1. beta-Mn2V2O7 (C2/m, #12): DFT-PBE (remark: not the ground state) lattice constant a 6.440 Å, lattice constant b 8.740 Å, lattice constant c 5.051 Å, density 3.874 g/cm³, mean distance to the nearest neighbour 1.803 Å, β of the conventional cell 102.6 °; vs lab value: a = 6.713, b = 8.725, c = 4.969 Å (beta, monoclinic, diffraction, on the paper's own axes), density = 3.8 g/cm³ (thortveitite type, X-ray)
2. zinc-blende InAs, Te-on-As substitution, 1 out of 16: DFT-PBE lattice constant a 6.224 Å, mean distance from the doped site to its 4 nearest neighbours 2.927 Å, change in volume per atom 2.471 %
3. ordered Hf0.5Zr0.5 (P-6m2, #187), biaxially strained by +2% in the (0001) plane: DFT-PBEsol lattice constant a 3.232 Å, lattice constant c 4.993 Å
4. RuNiAl6 (P-6m2, #187): DFT (LDA) lattice constant a 4.177 Å, lattice constant c 7.622 Å, density 4.638 g/cm³, mean distance to the nearest neighbour 2.454 Å, shortest distance between two atoms 2.412 Å
5. ordered InAs0.75P0.25 (P-43m, #215), Si-on-As substitution, 1 out of 12: DFT-PBE lattice constant a 6.111 Å, mean distance from the doped site to its 4 nearest neighbours 2.589 Å, change in volume per atom -0.278 %
6. Ta (Im-3m): DFT-PBE lattice constant a 3.319 Å, density 16.44 g/cm³, mean distance to the nearest neighbour 2.874 Å, mean distance from Ta to its 8 nearest neighbours 2.874 Å; vs lab value: a = 3.32 Å (bcc), density = 16600 kg/m³ (at STP)
7. GeSb2Te4, two-dimensional structure: DFT-PBE lattice constant a 4.266 Å, height between the outermost atoms 11.15 Å
8. zinc-blende SiC: DFT-r2SCAN lattice constant a 4.355 Å, density 3.224 g/cm³, mean distance to the nearest neighbour 1.886 Å, mean distance from C to its 4 nearest neighbours 1.886 Å; vs lab value: a = 4.36 Å (3C, 300 K), density = 3.16 g/cm³ (β)